Simulation summary

1. BaWSe₄ (barium tungsten selenide) (I4₁/amd, no. 141): HSE06 ΔEf -0.94 eV per atom
2. CaAgP (calcium silver phosphide) (F4̄3m, no. 216): r2SCAN atomic volume 21.9 Å³ per atom [experiment: CaAgP (P-62m): volume 19.93 Å³/atom (diffraction)]
3. ordered Mg₀.₇₅Zn₀.₂₅O (P4/nmm, no. 129), (001) plane strained biaxially by -0.75%: r2SCAN strain energy 1.233 meV/atom, mean biaxial stress (tension positive) -2.596 GPa
4. BePb₄S₅ (beryllium lead sulfide) (R3̄m, no. 166): HSE06 atomic volume 23.4 Å³ per atom
5. Mg-Zr-Ni compound MgZrNi₂ (Fm3̄m, no. 225), under +0.75% shear between [001] and [110]: PBEsol lowest zone-center optical phonon frequency (negative if imaginary) 116.9 cm⁻¹
6. LiGaGe (F-43m): optB88-vdW mean density of states in a window of roughly ±0.2 eV centred on EF 0.040 states/eV per atom
7. CrAlS₃ (chromium aluminum sulfide) (Cmc2₁, no. 36): r²SCAN+rVV10 largest on-site spin moment 2.892 μB
8. Mg-V-Fe compound MgVFe₄ (F4̄3m, no. 216): PET-OMat-S (machine-learned potential) (remark: without LO-TO splitting) highest-frequency Γ mode without LO–TO splitting 369 cm⁻¹
9. Ga₂Al₂AsP₃ (P3m1, no. 156): PBEsol (remark: without LO-TO splitting) highest-frequency Γ mode without LO–TO splitting 435 cm⁻¹
10. Ca3MgAg2 (P4/mmm): MS0 atomic volume 27.6 Å³ per atom
11. Al₃B₂As₅ (R3m, no. 160), (101̄0) plane strained biaxially by +2.4%: PET-OMat-S (machine-learned potential) atomic volume 20.3 Å³ per atom
12. Mg-Sc-Ni compound Mg₂ScNi₃ (P4/mmm, no. 123): HSE06 theoretical bandgap 0.00 eV